Simulation summary

trigonal Te [P3121], +1.5% uniaxial strain along [11-20], other dimensions held | LDA | min. optical phonon freq. at Γ (imag. as negative) 78.79 cm^-1
MnZn4 [Im-3m], -1% uniaxial strain along [001] | PET-OMat-S (machine-learned potential) (remark: not the ground state) | average volume per atom 19.1 Å³ per atom
Ag2CuSn [Pmn21] | PBEsol | min. optical phonon freq. at Γ (imag. as negative) 77.64 cm^-1
Bi4NI [P3m1] | LDA | average volume per atom 27.7 Å³ per atom
tetragonal ordered HgSe0.25Te0.75 [P-4m2] | HSE03 | computed bandgap energy 0.00 eV
monoclinic W2Nb2STe7 [Cm] | rev-vdW-DF2 | average volume per atom 25.2 Å³ per atom
rhombohedral AuPO2 [R-3m] | MACE-MPA-0 (machine-learned potential) | Voigt–Reuss–Hill shear modulus 25.74 GPa | Young's modulus (Voigt–Reuss–Hill average) 70.81 GPa | c11 108.2 GPa | c12 63.14 GPa | c13 87.75 GPa | c33 241.7 GPa
hexagonal NaAlMnO4 [P6222] | PBE+U | computed band gap on the k-point mesh, which may exceed the true gap (0 if below 0.1 eV) 0.35 eV
TaTiRe2 [P2/m], -1.5% biaxial strain in the (001) plane, other dimensions held | PET-OMAD-S (machine-learned potential) | energy relative to the unstrained structure 12.39 meV atom⁻¹ | direction-averaged in-plane stress σip (positive for tension) -8.925 GPa
orthorhombic Sn2CSi5 [Cmm2] | PET-OMat-S (machine-learned potential) | min. optical phonon freq. at Γ (imag. as negative) 71.14 cm^-1
monoclinic Sn2BiSb3Te8 [Cm], +1.5% biaxial strain in the (100) plane | rev-vdW-DF2 | average volume per atom 33.4 Å³ per atom
ecandrewsite (zinc metatitanate) | PBEsol | static dielectric constant 25.4; vs expt.: static permittivity 19 (ilmenite, ceramic, microwave, 10 GHz)
B2 AuMn [Pm-3m] | r2SCAN (remark: not the ground state) | c12 114.5 GPa | c44 66.75 GPa | maximum local spin moment 4.208 μB | ν (Hill average) 0.374 | aggregate compressional wave velocity VP 3.630 km/s | S-wave velocity of the polycrystalline material 1.626 km/s; vs expt.: AuMn (CsCl type, tetragonally distorted at room temperature, P4/mmm): ordered moment 4.6 μB (for Mn, extrapolated to 0 K)
orthorhombic ordered In0.75Al0.25Sb [Pmm2] | PBE | average volume per atom 34.8 Å³ per atom
trigonal ordered Cd0.5Hg0.5Te [P3m1] | PBEsol (remark: without LO-TO splitting) | ω_max(Γ) 142 cm^-1
TiSnTeSSe2, free-standing 2D crystal | HSE06 (remark: doubtful: the step to a band edge, which was taken from another method's bands, may not hold here) | electron affinity χ 5.58 eV
trigonal ordered WSe1.5Te0.5 [P3m1] | PET-OMat-S (machine-learned potential) (remark: doubtful: it includes the strain energy of another functional's geometry) | formation energy per atom -0.40 eV atom⁻¹
monoclinic Ti2WMoC4 [C2/m], +3% biaxial strain in the (001) plane | PBE | computed bandgap energy 0.00 eV
rhombohedral Ti5Pt5Ge3Si2 [R3m] | SevenNet-0 (machine-learned potential) | c44 18.45 GPa
CaCO3 [Pnma], +1.6% biaxial strain in the (001) plane | SCAN | electron effective mass 1.36 m_0
orthorhombic TiGe2O6 [C222] | SevenNet-0 (machine-learned potential) | average volume per atom 18.1 Å³ per atom
fcc nickel | SevenNet-l3i5 (machine-learned potential) | average volume per atom 10.8 Å³ per atom; vs expt.: volume 10.94 Å³/atom (diffraction)
orthorhombic ordered GeS0.125Te0.875 [Pmmm] | PET-OMAD-S (machine-learned potential) | formation energy per atom -0.10 eV atom⁻¹
hexagonal ordered Ta0.5Nb0.5P [P-6m2] | PBEsol | average volume per atom 15.5 Å³ per atom